Calculated properties

PET-OMat-S (machine-learned potential) gives hexagonal YRu3AlP [#187] a B0 of 164 GPa.
PET-OMat-S (machine-learned potential) predicts that tetragonal Ta4Nb3 [#139] (remark: without LO-TO splitting) has a highest phonon wavenumber at q = 0 (without LO–TO splitting) of 187 cm-1.
rev-vdW-DF2 gives cubic ordered NiSi0.5Ge0.5 [#225] (at 4 GPa) a density of states N(E) averaged over approximately EF ± 0.2 eV of 0.424 states/eV per atom and a Fermi velocity averaged over the Fermi surface of 6.276 10⁵ m/s.
DFT (LDA) gives rhombohedral CsRbSn2O3 [#166] a Debye characteristic temperature from elastic data of 249.1 K.
DFT-HSE06 gives monoclinic Ag2CdGeTe3S [#8] (Cm order with 50% unlike pairs) a configurational energy relative to the ordered P1 structure containing 67% unlike pairs of 5.862 meV per atom.
DFT-r2SCAN gives Ir2Sn2SeS [Pc] (+1.2% biaxial strain in the (010) plane) a conduction-band effective mass of 1.70 m_e.
DFT-r2SCAN predicts that ZnNi5 [Cmmm] has a net magnetic moment μ of 0.42 μB/atom.
r2SCAN+rVV10 gives tetragonal VSiSe [#129] (on the lattice of NbSiSe) a mean nearest-neighbour (NN) spacing of 2.538 Å and an average distance from the V site to its 8 nearest neighbors of 2.596 Å.
AM05 gives orthorhombic Sn2Si4C3Ge3 [#25] (+2% biaxial strain in the (010) plane) a density of states N(E) averaged over approximately EF ± 0.4 eV of 0.038 states/eV per atom.
DFT-PBEsol gives rutile SnO2 (-1.5% biaxial strain in the (100) plane) a volume per atom of 12.1 A^3/atom. When unstrained SnO2 (P42/mnm) is measured, the volume is 11.92 Å³/atom (diffraction).
DFT-r2SCAN gives orthorhombic RePd5 [#65] a calculated density of 13.48 g/cc, a mean nearest-neighbour (NN) spacing of 2.697 Å, an a of 3.898 Å, a unit-cell edge length b of 11.67 Å, a c of 3.891 Å and an average distance from the Re site to its 12 nearest neighbors of 2.720 Å.
DFT-r2SCAN gives Mg3Hg2Se2Te3 [Imm2] a volume per atom of 31.8 A^3/atom.
DFT-r2SCAN predicts that monoclinic BaAl2TiO6 [#14] (at 2.5 GPa) has an a of 5.304 Å, a unit-cell edge length b of 5.109 Å, a c of 10.18 Å, a calculated density of 4.509 g/cc and a mean nearest-neighbour (NN) spacing of 1.851 Å.
rSCAN predicts that an isolated sheet of TiS2 (on the lattice of HfS2) has a CBM depth below vacuum of 5.84 eV.
DFT-HSE06 gives CsRhS2 [R3m] a theoretical Eg (direct) of 2.419 eV.
DFT-r2SCAN gives SrCaCo4O4 [I422] a volume per atom of 15.5 A^3/atom.